When Sr8InN4 [R-3m] is calculated with TM (remark: doubtful: it includes the strain energy of another functional's geometry), the formation energy is -0.47 eV per atom.

When MnCo2Ge [Fm-3m] (-1% biaxial strain in the (111) plane) is calculated with hybrid DFT (HSE06), the volume is 11.5 Å³ per atom.

When Pb2ZnSn3S6 [C2/m] is calculated with DFT (PBEsol), the volume is 23.3 Å³ per atom.

When BaCaGeS4 [P21/m] is calculated with DFT (PBEsol), the computed smallest direct gap is 2.448 eV.

We ran DFT (r2SCAN) on RbPbI3 [R-3c] and found that its volume is 48.1 Å³ per atom.

We ran MACE-MPA-0 (machine-learned potential) on ordered TaW0.25Mo0.75 [Fmmm] and found that its formation energy is -0.17 eV per atom.

When dhcp Al (+2.25% biaxial strain in the (0001) plane, other dimensions held) is calculated with DFT (r2SCAN), the lowest optical phonon at the zone centre (negative if imaginary) is 91.84 cm⁻¹.

When C6H3F3 [C2/c] is calculated with r²SCAN+D3(BJ), the electron effective mass is 3.05 electron masses.

We ran HSEsol on TaRh [P4/nmm] and found that its density of states within about 0.2 eV of the Fermi level is 0.583 states/eV per atom and its mean Fermi velocity is 5.555 10⁵ m/s.

When InB2As3 [P63mc] is calculated with HSEsol, the computed band gap is 0.00 eV.

We ran HSE06@PBE on a freestanding sheet of BiOBr and found that its electron affinity is 4.58 eV.

We ran DFT (r2SCAN) on Au4InSb3 [Cmmm] and found that its longest distance from Au to its first shell of neighbours is 2.854 Å.

We ran optB88-vdW on orthorhombic HgO and found that its electron effective mass is 1.15 electron masses.

When Fe2Pt3Ni7 [C2/m] is calculated with hybrid DFT (HSE06), the formation energy is -0.38 eV per atom.

When BaCuO6I [P312] is calculated with DFT (PBEsol), the density of states within about 0.4 eV of the Fermi level is 0.542 states/eV per atom.

We ran DFT (LDA) on ordered InTe0.5Se0.25S0.25 [R3m] (+1.5% biaxial strain in the (0001) plane) and found that its energy relative to the unstrained cell is 2.694 meV/atom and its mean in-plane stress, positive in tension is 0.930 GPa.

When ordered Mg5N2Se0.5S1.5 [P1] is calculated with GW (G0W0 from r²SCAN), the computed band gap is 2.63 eV.

We ran BEEF-vdW on ZrNb2WSe8 [Pmm2] and found that its density of states within about 0.4 eV of the Fermi level is 0.578 states/eV per atom.

We ran DFT (LDA) on Sc3RuIr2Ga3 [P-62m] (on the lattice of Sc3RuCo2Ga3) (remark: doubtful) and found that its density of states within about 0.2 eV of the Fermi level is 0.762 states/eV per atom.

We ran DFT (PBEsol) on CuZr [Pm-3m] (+4.5% uniaxial strain along [111]) and found that its volume is 17.0 Å³ per atom.

We ran HSE03 on In2NP [Cm] and found that its computed band gap is 0.00 eV.

When Au2Pt7 [P-31m] is calculated with DFT (r2SCAN), the volume is 15.7 Å³ per atom.

When CaRuPb2O6 [R-3] is calculated with PBEsol+DMFT, the largest lasting moment of a d shell in the paramagnet is 1.250 μB and the largest instantaneous moment of a d shell is 2.033 μB.

We ran DFT (r2SCAN) on Ba2RuMgN [P4/mmm] and found that its bulk modulus is 52 GPa.

When Pt3Co3Al2 [Pmmm] is calculated with DFT (PBEsol), the longitudinal speed of sound in a polycrystal is 5.085 km/s, the transverse speed of sound in a polycrystal is 2.597 km/s and the elastic Debye temperature is 369.1 K.

We ran DFT (PBEsol) on Co3Pt [I4/mmm] (-3% uniaxial strain along [001]) and found that its volume is 11.6 Å³ per atom.

When TaMnRh2 [P4/mmm] is calculated with DFT (r2SCAN), the density of states within about 0.4 eV of the Fermi level is 0.793 states/eV per atom, the spin polarisation near the Fermi level is 24.88 % and the largest spin moment on one atom is 3.934 μB.

When BaP2O4H4 [Ccce] is calculated with r²SCAN+D3(BJ), the volume is 12.9 Å³ per atom. Experimentally, it has a volume of 13.64 Å³/atom (296 K, diffraction).

We ran PET-OMat-S (machine-learned potential) on TaFeCo4 [F-43m] and found that its longitudinal speed of sound in a polycrystal is 5.101 km/s, its transverse speed of sound in a polycrystal is 2.585 km/s and its elastic Debye temperature is 375.1 K.

When C18H4F4N4S4 [P-1] (at 1 GPa) is calculated with HSE06+D3, the computed smallest direct gap is 2.259 eV and the hole mass (harmonic mean over directions) is 1.677 m_e.

When Hf3Ti2Se7Te3 [P3m1] is calculated with rev-vdW-DF2, the computed band gap is 0.00 eV.

We ran DFT (PBEsol) on TiFe5Co3 [Imm2] (remark: doubtful) and found that its volume is 11.3 Å³ per atom.